DFT results

PET-OMat-S (machine-learned potential) run on AlLa2O6Sc (R-3) finished: volume per atom = 12.3 Å³/atom
PBE+U run on ordered Mg0.5Zn0.5O (P-6m2), (10-10) biaxial strain, ε = -1.5% finished: volume per atom = 11.1 Å³/atom
DFT (PBE) run on TaP (P-6m2) finished: volume per atom = 15.9 Å³/atom
r2SCAN meta-GGA run on ordered In0.5Ga0.5Te (I222), (001) biaxial strain, ε = -4.5% finished: volume per atom = 29.7 Å³/atom
DFT (PBEsol) run on vanadia (C2/m) finished: volume per atom = 12.5 Å³/atom; vs observed: volume = 12.42 Å³/atom (diffraction)
PET-OMat-S (machine-learned potential) run on cubic Laves phase HfMo2 finished: volume per atom = 18.1 Å³/atom; vs observed: volume = 17.90 Å³/atom (diffraction)
DFT (PBEsol) run on post-perovskite calcium iridate finished: volume per atom = 11.1 Å³/atom; vs observed: volume = 11.34 Å³/atom (298 K, diffraction)
DFT (PBEsol) run on B27 titanium monosilicide, (100) biaxial strain, ε = +3% finished: volume per atom = 15.0 Å³/atom
PET-OMat-S (machine-learned potential) run on ordered MnSe0.5Te0.5 (P-6m2), (0001) biaxial strain, ε = +0.8% finished: volume per atom = 21.4 Å³/atom
r2SCAN meta-GGA run on AgAsO3 (R3m) finished: volume per atom = 14.3 Å³/atom; vs observed: AgAsO3 (Pca21): volume = 13.57 Å³/atom (diffraction)
DFT (PBEsol) run on orthorhombic barium titanium oxide finished: volume per atom = 12.8 Å³/atom; vs observed: volume = 12.87 Å³/atom (diffraction)
DFT (PBEsol) run on rock-salt zinc monoxide finished: volume per atom = 9.8 Å³/atom; vs observed: ZnO (P63mc): volume = 11.90 Å³/atom (298 K, diffraction)
r2SCAN meta-GGA run on Heusler AuCuZn2 (Fm-3m) finished: volume per atom = 14.1 Å³/atom; vs observed: volume = 14.38 Å³/atom (diffraction)
r2SCAN meta-GGA run on Pt4Si4TiZr3 (Pm), (001) biaxial strain, ε = +2% finished: volume per atom = 16.4 Å³/atom
DFT (PBE) run on Er2Fe2GeSe8 (Cmc21) finished: volume per atom = 23.8 Å³/atom
DFT (PBE) run on HfNbSi4Ti2 (Pmmm), P = 6 GPa finished: volume per atom = 15.1 Å³/atom